MgPt2In (I4/mmm) / optB88-vdW / elastic modulus C13 132.3 GPa / elastic modulus C33 190.5 GPa / elastic modulus C44 71.68 GPa / ν (Hill average) 0.347 / longitudinal sound speed in the polycrystalline material 4.050 km s⁻¹ / vt (polycrystal) 1.961 km s⁻¹
arsenopyrite-type FeAsSe / HSE06 / unit cell dimension a 5.845 angstrom / lattice constant b 5.839 angstrom / unit cell dimension c 5.887 angstrom / ρ_calc 7.545 g/cc / avg. NN distance rNN 2.321 angstrom / lattice angle β of the conventional cell 113.2 deg [expt.: a = 5.959, b = 5.875, c = 5.998 Å (synchrotron powder X-ray diffraction, on the paper's own axes), density 7.24 g/cm³ (arsenopyrite type, 298 K, X-ray density)]
Ba2As2O7 (#74) / EV93 (remark: doubtful) / orientationally averaged electronic relative permittivity εr,∞ 4.810 / directionally averaged long-wavelength refractive index 2.193
AlSiO3 (P-31m) / HSE06 (remark: doubtful: it includes the strain energy of another functional's geometry) / enthalpy of formation -2.86 eV per atom
Sn2ZrS3Te3 (#156) / rVV10 / average volume per atom 28.0 Å³ per atom
MgTi2O4 (Fd-3m), +2% uniaxial strain along [001], other dimensions held / LDA / N(E) within ~0.4 eV of EF 0.601 states/eV per atom
HfZrMoRh (#99), at 6 GPa / PBEsol (remark: without LO-TO splitting) / highest-frequency Γ mode without LO–TO splitting 225 cm⁻¹
HfNbWAl9 (Fmm2) / PBEsol (remark: doubtful) / electron-phonon coupling strength λ 0.098 / electronic MFP λe (T = 300 K) 17.64 nm
MgGa2Se4 (#111) / HSE06 (remark: without LO-TO splitting) / highest-frequency Γ mode without LO–TO splitting 295 cm⁻¹
SrAg2Se2 (P-3m1) / r2SCAN / average volume per atom 24.9 Å³ per atom
Mo2TaVC2 (#8) / AM05 / N(E) within ~0.2 eV of EF 0.644 states/eV per atom
Bi2O2Se (#139), +1% biaxial strain in the (100) plane / PET-OMat-S (machine-learned potential) / average volume per atom 19.3 Å³ per atom [expt.: unstrained Bi2O2Se (I4/mmm): volume 18.49 Å³/atom (diffraction)]
Ag2O (Pnma) / r2SCAN / enthalpy of formation -0.05 eV per atom [expt.: Ag2O (Pn-3m): formation enthalpy -31.1 kJ/mol (298.15 K)]
VHfS3Se (#156) / MGGAC / calculated energy gap 0.00 eV
In4Al2AsSb5 (P3m1) / PBEsol / shear modulus (VRH average) 22.93 GPa / VRH-averaged elastic modulus E 59.26 GPa / elastic modulus C11 82.08 GPa / elastic modulus C12 33.49 GPa / elastic modulus C13 27.31 GPa / elastic modulus C33 87.66 GPa
HgCd5S4Te2 (#146) / PBEsol / elastic modulus C33 82.81 GPa / elastic modulus C44 12.80 GPa / ν (Hill average) 0.364 / longitudinal sound speed in the polycrystalline material 3.528 km s⁻¹ / vt (polycrystal) 1.631 km s⁻¹ / θD from elastic constants 180.8 K
CaLaPdCu (#216) / MACE-MPA-0 (machine-learned potential) / bulk modulus B0 51 GPa
V3CuAg (#63) / LDA (remark: doubtful: it includes the strain energy of another functional's geometry) / enthalpy of formation 0.13 eV per atom
In3Se2S2 (#12), -3% biaxial strain in the (001) plane / HSE06 / average volume per atom 23.1 Å³ per atom
Mg2ZnO3 (#164) / r2SCAN / softest optical mode frequency at q = 0 (negative if unstable) 142.4 cm⁻¹ / lattice thermal conductivity κ⊥ (normal to c) at room temperature 14.25 W m-1 K-1 / average lattice thermal conductivity of the isotopically pure crystal at room temperature 13.02 W m-1 K-1
MnCd3O4 (#47) / HSE06 (remark: not the ground state; without LO-TO splitting) / highest-frequency Γ mode without LO–TO splitting 470 cm⁻¹
CdTa2O6 (#44) / PBEsol / vt (polycrystal) 3.227 km s⁻¹ / θD from elastic constants 458.6 K
FeGa (Cmcm) / r2SCAN (remark: not the ground state; without LO-TO splitting) / highest-frequency Γ mode without LO–TO splitting 280 cm⁻¹
SiGe (C2/m), at 2 GPa / HSE12 / calculated energy gap 1.24 eV [expt.: Si0.5Ge0.5 (alloy, amorphous): optical gap 1.43 eV (film, hydrogenated a-Si,Ge:H, about 50 at.% Ge, magnetron sputtered, Tauc plot)]